DFT results

Formula  Symmetry  System  Functional  Remark  Electron effective mass [m_e]  measured
zinc-blende InP  F-43m  -2% uniaxial strain along [111]  WC  -  0.05  unstrained InP (F-43m): electron mass = 0.077 m_e (at Γ)
BaF6Te  Fdd2, #43  under uniaxial strain of +2% in the [010] direction, other dimensions fixed  GGA-PBEsol  -  3.44  -
In3Al2Sb5  I-4m2  -  GGA-PBEsol  doubtful: the gap is so narrow that the bands may be inverted  0.02  -
HgI2  -  2D slab  GGA-PBE  -  0.46  -
C5Si4Sn  I-4m2, #119  +1.5% biaxial strain parallel to (100), zero out-of-plane strain  GGA-PBE  -  0.30  -
Ca3SeTe2  P-6m2, #187  -  rev-vdW-DF2  -  0.45  -
2H-SZn  -  under uniaxial strain of +1.5% in the [1-100] direction  GGA-PBE  -  0.17  unstrained SZn (P63mc): electron mass = 0.28 m_e (experimental value quoted from Madelung's 1992 compilation)
AlO4Ta  Cmc21, #36  -  r²SCAN  doubtful  2.09  -
fluorite CaF2  -  -  GGA-PBEsol  -  0.54  -
PbMgSeTe  P3m1  -  GLLB-SC  -  0.46  -
MgS2Sn  I4mm, #107  -  PBE+D3(BJ)  -  0.63  -
GePb3SSe2Te  -  2D slab, uniaxial strain of +1.5% parallel to the shortest primitive vector, no Poisson relaxation  GGA-PBEsol  -  0.15  -
HgPb2S2Se  P3m1, #156  -  PBE+U  -  0.21  -
Li2MnO8V3  R3m, #160  under 2 GPa pressure  PW91  -  1.69  -
alpha-Ga4GeO8  -  -  GGA-PBEsol  -  0.26  -
InS2ScSe  P2/m, #10  -  r2SCAN+rVV10  doubtful: the gap is so narrow that the bands may be inverted  0.29  -
BaCaO6Zr2  P4/mmm, #123  under 12 GPa pressure  GGA-PBE  -  0.49  -
YGaAl2N4  Pmm2  -  r²SCAN  -  0.34  -
Li6PAs  P-6m2  +4.5% biaxial strain in the (10-10) plane  GGA-PBE  -  0.31  -
AlGa3P4  P3m1, #156  under uniaxial strain of +2% in the [0001] direction, other dimensions fixed  WC  -  0.28  -
BiGaO3  R3c  -2.25% biaxial strain in the (0001) plane  WC  -  0.55  -
HfZr3O8  Amm2  +1.5% uniaxial strain along [100], other dimensions held  GGA-PBE  -  0.82  -
GeN4Si2  Pm, #6  under uniaxial strain of +1% in the [100] direction  GGA-PBE  -  0.40  -
ferroelectric LiNbO3  -  under uniaxial strain of -3% in the [1-100] direction, other dimensions fixed  GGA-PBEsol  doubtful  1.21  -
Zn4S3Te  Cm  -  TASK  -  0.25  -
HfO8Ti3  C2/m, #12  -  GFN1-xTB (tight binding)  doubtful  1.30  -
GeHgLi2O4  C2221, #20  -  GGA-PBE  -  0.39  -
LuGa3O6  R3  -  GGA-PBEsol  -  0.26  -
NaNbO3  Amm2, #38  under uniaxial strain of -3% in the [010] direction, other dimensions fixed  WC  -  0.45  -
Al8S3Se5  Pm, #6  (001) plane strained biaxially by +1.6%  PBE+D3  doubtful  0.48  -
HfZrO4  P21/m  +2.25% shear strain between [100] and [010]  GGA-PBE  -  0.91  -
Cd3HgS2Se2  Pm, #6  -  GGA-PBE  doubtful: the gap is so narrow that the bands may be inverted  0.04  -